DFT results

HfSi3C4 (P3m1) by GFN1-xTB (tight binding) (remark: doubtful) -> electron effective mass m* 5.06 mₑ
zinc pyroarsenate (C2/m) by HSE03 -> theoretical VBM–CBM gap 3.36 eV
Ni3Cu3Sn2 (Pmm2), +0.5% biaxial strain in the (001) plane by PBE (remark: doubtful) -> mean in-plane stress σ_∥ (positive = tensile) 0.876 GPa
Sc3AlN4 (I4/mmm), -0.5% biaxial strain in the (001) plane by r2SCAN -> theoretical VBM–CBM gap 0.77 eV
Ge2HfSiO6 (I4mm), P = 6 GPa by PBEsol -> electron effective mass m* 0.36 mₑ
YScO3 (I4/mcm) by WC (remark: doubtful: it includes the strain energy of another functional's geometry) -> E_form -3.66 eV atom⁻¹
titanium (Im-3m) by MACE-MPA-0 (machine-learned potential) -> cell volume per atom 17.0 Å³ per atom [measured: volume = 17.68 Å³/atom (298 K, diffraction)]
TiCo (Pm-3m), P = 8 GPa by r2SCAN -> theoretical VBM–CBM gap 0.00 eV [measured: TiCo (Pm-3m) at ambient pressure: band gap = 0 eV (a metal, no gap)]
WMoS3Se (P3m1) by LDA (VWN) -> theoretical VBM–CBM gap 0.66 eV
ordered Si0.5Ge0.5 (Cm) by PBEsol -> G_VRH 55.23 GPa, VRH Young's modulus 135.1 GPa
K2PbClF6 (Fm-3m), P = 0.5 GPa by r2SCAN -> electronic DOS in a window of about ±0.2 eV centered on the Fermi energy 0.834 states/eV per atom
EuOs4Sb12 (Im-3), +3% uniaxial strain along [111] by PBE -> largest local magnetic moment (spin contribution) 6.809 μ_B, ΔE vs. the undeformed cell 6.971 meV per atom, axial stress under uniaxial loading (tensile positive) 3.127 GPa
NdAuPb (P63mc) by PBEsol -> magnetization M 1.10 Bohr magnetons per atom
rutile magnesium fluoride, biaxially strained by +2% in the (001) plane by PBE -> ε_s 5.6 [measured: unstrained MgF2 (P42/mnm): static permittivity = 5.289 (powder, 300 K, capacitance at 1 kHz)]
InAl2Sb3 (P3m1), P = 1.5 GPa by r2SCAN -> cell length a 4.416 Å, lattice constant c 10.84 Å, crystal density 4.847 g/cc, average distance from each atom to its closest neighbor 2.675 Å
MgLi (Pm-3m), in the MgAg lattice by PBEsol -> electronic DOS in a window of about ±0.2 eV centered on the Fermi energy 0.393 states/eV per atom, average Fermi velocity 9.272 10⁵ m/s